Calculated properties

We ran PET-OMat-S (machine-learned potential) on Rh₃Mo₇ (P3m1) and found that its enthalpy of formation is 0.14 eV/atom.

We ran PBEsol on Sc₂CS (R3m) and found that its enthalpy of formation is -0.85 eV/atom.

When Ni2MnSn (Fm-3m) is measured, the formation enthalpy is -119 kJ/mol (give or take 0.03, by high-temperature direct reaction calorimetry). We ran WC on Heusler Ni2MnSn (Fm-3m) (remark: doubtful: it includes the strain energy of another functional's geometry) and found that its enthalpy of formation is -0.15 eV/atom.

We ran r2SCAN on VNb₂TaC₂ (Cm) (remark: doubtful: it includes the strain energy of another functional's geometry) and found that its enthalpy of formation is -0.60 eV/atom.

When PtNa₂O₆ (R3̄) is calculated with PBE, the enthalpy of formation is -0.59 eV/atom.

We ran PBE on KCuTeN2 (P-4m2) and found that its enthalpy of formation is 0.71 eV/atom.

When CoH (Fm-3m) is calculated with WC, the enthalpy of formation is -0.05 eV/atom.

We ran r2SCAN on CrCdTe₂ (R3m) (remark: doubtful: it includes the strain energy of another functional's geometry) and found that its enthalpy of formation is -0.34 eV/atom.

In experiments on CsCl (Pm-3m), the formation enthalpy is -443.04 kJ/mol, or -2.2959 eV/atom (298 K). We ran r2SCAN on rock-salt cesium chloride and found that its enthalpy of formation is -2.23 eV/atom.

We ran PBE on a freestanding sheet of Nb₂SSe₃ and found that its enthalpy of formation is -0.91 eV/atom.

When K2PtCl6-type rubidium hexachlorozirconate is calculated with BLYP, the enthalpy of formation is -2.23 eV/atom.

We ran LDA on Ni₂CoMo (F4̄3m) (remark: doubtful: it includes the strain energy of another functional's geometry) and found that its enthalpy of formation is 0.08 eV/atom.

We ran PBEsol on Cs4MnAs2Cl12 (R-3m) and found that its enthalpy of formation is -1.44 eV/atom.

We ran r2SCAN on Ta2F (Fmmm) and found that its enthalpy of formation is -0.93 eV/atom.

When InCuNi₂ (Amm2) is calculated with PBEsol, the enthalpy of formation is -0.09 eV/atom.

We ran PBE on HfVAlC (P3m1) (P3m1 order with 50% unlike pairs) and found that its enthalpy of formation is -0.55 eV/atom.